Simulation summary

Formula & Space group & Functional & Theoretical band gap [eV] & measured \\
\hline
I2 In1 K1 & R-3m, rhombohedral & HSE06 & 3.20 & - \\
Pd3Sn2Se2 & R-3m & PBEsol & 0.00 & - \\
Ba3 I8 Tl2 & P1, triclinic & DD-r2SCANH with spin-orbit coupling & 4.26 & - \\
As2 Hg1 O6 & P-31m, trigonal & DD-r2SCANH with spin-orbit coupling & 3.54 & - \\
ordered W$_{0.5}$Mo$_{0.5}$O$_{3}$ & R3, rhombohedral & HSE06 & 3.72 & - \\
PbTe & P63/mmc & HSE06 & 0.99 & PbTe (phase not stated): band gap 0.29 eV (298 K, direct, at L, optical absorption) \\
Al1 Lu1 Si1 & P-6m2, hexagonal & r²SCAN & 0.00 & - \\
La2O2Te & I4/mmm & HSE06 & 2.77 & - \\
chromium selenide bromide & I4$_{1}$md, tetragonal & HSE06 & 1.97 & - \\
Be2 Br6 Sr1 & C2/m, monoclinic & HSE06 & 5.17 & - \\
Al3 I1 Mg1 Te4 & P-3m1, trigonal & HSE06 & 1.17 & - \\
Bi1 S3 Sb1 & P2$_{1}$/m, monoclinic & an optimally tuned hybrid with spin-orbit coupling & 1.53 & - \\
KCl2F & R3m & HSE06 & 4.34 & - \\
zinc thioaluminate & R-3m, rhombohedral & r²SCAN & 1.93 & ZnAl2S4 (layered hexagonal): band gap 4.36 eV \\
nickel arsenic sulfide & P2$_{1}$3, cubic & HSE06 & 0.00 & - \\
Ge1 Na1 P1 & R3m, rhombohedral & r²SCAN & 0.74 & - \\
Al1 O4 Rb1 Ti1 & P2$_{1}$, monoclinic & GW (G₀W₀@r2SCAN) & 7.02 & - \\
lead chlorofluoride & P-62m, hexagonal & HSE06 & 4.39 & PbClF (P4/nmm): band gap 5.2 eV (single crystal, reflection spectroscopy) \\
SrPtGe & Pnma & r²SCAN & 0.00 & - \\
Al2 K3 O12 V3 & Ia-3d, cubic & HSE06 & 4.87 & - \\
ordered Hf$_{0.5}$Zr$_{0.5}$Se$_{3}$ & Pm, monoclinic & HSE06+D3 & 0.67 & - \\
Li2PdH3 & Pmma & r²SCAN & 0.00 & - \\
Li1 Nb1 S2 & R3m, rhombohedral & evGW0 & 1.06 & - \\
Ge1 Mo1 Ru1 & F-43m, cubic & HSE06 & 0.11 & - \\